First-principles data

DFT (LDA) gives CeZrPd₂Sb₂ (P-3m1) (remark: not the ground state) a total magnetic moment per atom of 0.07 μ_B/atom.
DD-r2SCANH predicts that InGeCrF₆ (P3) (in the unit cell of InSnCrF₆) has a total magnetic moment per atom of 0.33 μ_B/atom.
r2SCAN+rVV10 predicts that CuNiCo₄ (F-43m) (in the unit cell of TiNiCo₄) has a total magnetic moment per atom of 1.40 μ_B/atom.
PBEsol+SOC predicts that MgCu₂VTe₄ (I-42m) has a total magnetic moment per atom of 0.13 μ_B/atom.
OFR2 gives VZrS₃Te (P3m1) a total magnetic moment per atom of 0.19 μ_B/atom.
DFT (LDA) predicts that MnCo3 (Pm-3m) has a total magnetic moment per atom of 0.38 μ_B/atom. Experimentally, Co0.75Mn0.25 (alloy, Fm-3m) has a saturation moment per atom of 0.5 μB (magnetisation).
r2SCAN+SOC gives TiAl (titanium monoaluminide) (Fd-3m) a total magnetic moment per atom of 0.71 μ_B/atom.
DFT (r2SCAN) predicts that CoMg (Pm-3m) has a total magnetic moment per atom of 0.58 μ_B/atom.
WC+SOC gives FeGa (Pm-3m) (in the unit cell of FeAl) a total magnetic moment per atom of 0.33 μ_B/atom.
DFT-PBEsol gives YCo3NiSn (P2/m) a total magnetic moment per atom of 0.44 μ_B/atom.
DFT (LDA) gives CrCo2In (Fm-3m) (on the lattice of TiCo2In) a total magnetic moment per atom of 0.78 μ_B/atom. Measurements on unstrained CrCo2In (L2_1, Fm-3m) find a saturation moment per atom of 0.295 μB (5 K).
DFT-PBEsol predicts that TiCo2Ni (Cmmm) has a total magnetic moment per atom of 0.40 μ_B/atom.
optB88-vdW predicts that MnFe₂Co₃ (P2/m) has a total magnetic moment per atom of 0.74 μ_B/atom.
DFT (LDA) gives MgRuAl (Pmmm) a total magnetic moment per atom of 0.01 μ_B/atom.
r2SCAN+D3(BJ) gives VClBr₃ (Pmn2₁) (under 1 GPa pressure) a total magnetic moment per atom of 0.20 μ_B/atom.
DFT-PBEsol gives LiSrCuF₆ (P312) (uniaxial [1-100] strain of +2.25%) a total magnetic moment per atom of 0.22 μ_B/atom.